First-principles data

Within r²SCAN, La2AgPO2 [P63/mmc, hexagonal] is found to have a calculated minimum direct band gap of 0.45 eV. Si5O9Te [P21, monoclinic] was studied in HSE06, where its calculated minimum direct band gap equals 4.22 eV and its calculated band gap including spin-orbit coupling equals 4.20 eV. ZnRh2Se4 [Fd-3m] was studied in HSE06, where its calculated minimum direct band gap equals 1.50 eV and its calculated band gap including spin-orbit coupling equals 1.18 eV. In the lab, CuAl0.25Ga0.75Te2 (alloy, I-42d) shows a band gap of 1.34 eV (nanostructure). Cu4Ga3AlTe8 [P-4, tetragonal] was studied in HSE06, where its calculated minimum direct band gap equals 1.25 eV and its calculated band gap including spin-orbit coupling equals 0.89 eV. Within HSE06, Cu2Mo4O13 [P-1, triclinic] is found to have a calculated minimum direct band gap of 1.64 eV. Hg3ZnSe4 [I-42m] was studied in HSE06, where its calculated minimum direct band gap equals 0.35 eV, its calculated band gap including spin-orbit coupling equals 0.22 eV, its D_calc equals 7.37 g cm⁻³ and its energy above the lowest-energy combination of other phases equals 7 meV/atom. Experiment gives AlP (zincblende, F-43m) a smallest direct gap of 3.62 eV (300 K, excitonic gap, photoluminescence). aluminum monophosphide [Pbam, orthorhombic] was studied in HSE06, where its calculated minimum direct band gap equals 2.61 eV. MnTi3O8 [P2/m] was studied in r²SCAN+U, where its calculated minimum direct band gap equals 1.48 eV. In experiments on Bi2O3 (β, tetragonal, P-421c), the band gap is 2.58 eV. alpha-bismuth sesquioxide was studied in PBEsol, where its calculated minimum direct band gap equals 2.40 eV. Within HSE06, Mg2WMoN4 [Pmmn, orthorhombic] is found to have a calculated minimum direct band gap of 2.29 eV. MgInGaS4 [P4122, tetragonal] was studied in HSE06, where its calculated minimum direct band gap equals 2.17 eV and its calculated band gap including spin-orbit coupling equals 2.06 eV. W2Te2SeS [P21/c, monoclinic] was studied in HSE06, where its calculated minimum direct band gap equals 1.44 eV and its calculated band gap including spin-orbit coupling equals 1.14 eV. In2AlP3 [Imm2] was studied in HSE06, where its calculated minimum direct band gap equals 2.14 eV, its D_calc equals 4.07 g cm⁻³ and its energy above the lowest-energy combination of other phases equals 8 meV/atom. Within HSE06, Pb2GeO6 [P321] is found to have a calculated minimum direct band gap of 0.77 eV. Within HSE06, HfSnO3 [P21/c, monoclinic] is found to have a calculated minimum direct band gap of 3.09 eV and a calculated band gap including spin-orbit coupling of 2.93 eV. Within HSE06, Cs2SiAsP [C2/m] is found to have a calculated minimum direct band gap of 2.31 eV and a calculated band gap including spin-orbit coupling of 1.88 eV. KBaSrLaTi4O12 [Pmm2] was studied in HSE06, where its calculated minimum direct band gap equals 3.57 eV and its D_calc equals 5.38 g cm⁻³. ZnCoS2 [I-42d, tetragonal] was studied in HSE06, where its calculated minimum direct band gap equals 3.31 eV. Within HSE06, InCrO3 [R-3] is found to have a calculated minimum direct band gap of 3.89 eV. TiGe2O6 [Pbcn, orthorhombic] was studied in HSE06, where its calculated minimum direct band gap equals 4.47 eV and its calculated band gap including spin-orbit coupling equals 4.22 eV. Within HSE06, CsY3F10 [Fm-3m, cubic] is found to have a calculated minimum direct band gap of 9.52 eV. Within r²SCAN+rVV10, Cs2AgBiSe3 [P213] is found to have a calculated minimum direct band gap of 1.64 eV. Al2SnS4 [P43212, tetragonal] was studied in HSE06, where its calculated minimum direct band gap equals 2.79 eV. Ba2GaTaO6 [P-3m1, trigonal] was studied in HSE06, where its calculated minimum direct band gap equals 5.28 eV and its calculated band gap including spin-orbit coupling equals 5.25 eV.